Simulation summary

| formula | space group | case | functional | remark | theoretical band gap [eV] | measured |
|---|---|---|---|---|---|---|
| MoF6 (molybdenum hexafluoride) | Im-3m | P = 6 GPa | r2SCAN+D3(BJ) | - | 4.61 | - |
| Fe2I2O4Sr3 | I4/mmm | - | r2SCAN+rVV10 | - | 0.00 | - |
| InGaZnO4 (IGZO) | R3m | - | PBEsol | - | 1.17 | InGaZnO4 (R-3m): band gap = 3.5 eV (single crystal) |
| Ba3SSe2 | P-3m1 | -1% biaxial strain in the (11-20) plane | r2SCAN | - | 2.37 | - |
| AlPd2Sn | P21/c | under uniaxial strain of -1.6% in the [001] direction | HSE06 | - | 0.00 | - |
| F6GeKRb | P312 | - | HSE06 | - | 8.17 | - |
| BeCd7S6Se2 | P3m1 | (11-20) in-plane biaxial strain of -2% | HSE06 | - | 1.74 | - |
| Mn3W4 | R-3m | - | LDA | - | 0.00 | - |
| Pd2SeS3 | P21 | -2.4% biaxial strain in the (001) plane, other dimensions held | OFR2 | doubtful: the gap is so narrow that the bands may be crossed or inverted | 0.13 | - |
| Ba2MnO6Se | P4/mmm | - | BEEF-vdW | not the ground state | 0.00 | - |
| ordered ZnSe0.5Te0.5 | R3m | ordered R3m structure with 25% unlike-atom pairs | HSE06 | - | 1.51 | ZnSe0.5Te0.5 (alloy, F-43m): band gap = 2.12 eV |
| Al3As4PSb2 | Imm2 | - | HSE06 | - | 0.00 | - |
| FeGaO4 | I41md | (001) in-plane biaxial strain of -0.8% | PBEsol | - | 0.00 | - |
| Co4PtTi | F-43m | - | WC | doubtful | 0.00 | - |
| BN (boron nitride) | P42/mnm | - | HSE06 | - | 6.10 | BN (phase not stated): band gap = 6.4 eV (300 K, indirect) |
| NiPt3 | P4/mmm | - | AM05 | - | 0.00 | - |
| CoFe2Ni4 | Imm2 | at the lattice parameters of Fe2PtNi4 | HISS | - | 0.00 | - |
| BBe2F2KO3 | R32 | - | SCAN | - | 6.90 | optical gap = 8.43 eV (UV absorption edge) |
| TaRu2In | Fm-3m | +6.75% shear strain between [110] and [001] | HSE06 | - | 0.00 | - |
| C2N2S | Pbca | (100) in-plane biaxial strain of +3%, no out-of-plane cell relaxation | HSE06+D3(BJ) | - | 5.09 | - |
| LaClAt2 | R3m | +3% biaxial strain in the (0001) plane | r2SCAN+D3(BJ) | - | 2.11 | - |
| Mg2MoO5 | Cmcm | P = 5 GPa | DD-r2SCANH | - | 3.70 | - |
| CuHg2GaSe4 | C2 | - | HSE06 | - | 0.47 | - |
| CdMg3O7Zn3 | R3m | (0001) in-plane biaxial strain of +1.2% | vdW-DF-cx | - | 0.76 | - |
| C2GeSi | R3m | -2% biaxial strain in the (0001) plane | GFN1-xTB (tight binding) | - | 0.00 | - |
| Cl2CsHgNO3 | P63/mmc | - | HSE06 | - | 4.88 | band gap = 3.1 eV |
| Sb2S3 | P21/m | - | HSE06+D3(BJ) | - | 1.45 | Sb2S3 (orthorhombic, Pnma): band gap = 1.7 eV (300 K) |
| Ge3Mo5 | I4/mcm | under uniaxial strain of -1.5% in the [001] direction | HISS | - | 0.00 | unstrained Ge3Mo5 (I4/mcm): band gap = 0 eV (metallic, no gap) |
| SrLaZn2Si2 | P-3m1 | - | HSE06 | - | 0.00 | - |
| RbMnSb | P4/nmm | - | LDA | - | 0.58 | - |
| AgGa2PSe2 | I-4m2 | +1% biaxial strain in the (001) plane, other dimensions held | PBEsol | doubtful: the gap is so narrow that the bands may be crossed or inverted | 0.14 | - |
| HgS4Sn2Zn | Cm | - | r2SCAN0 | - | 1.84 | - |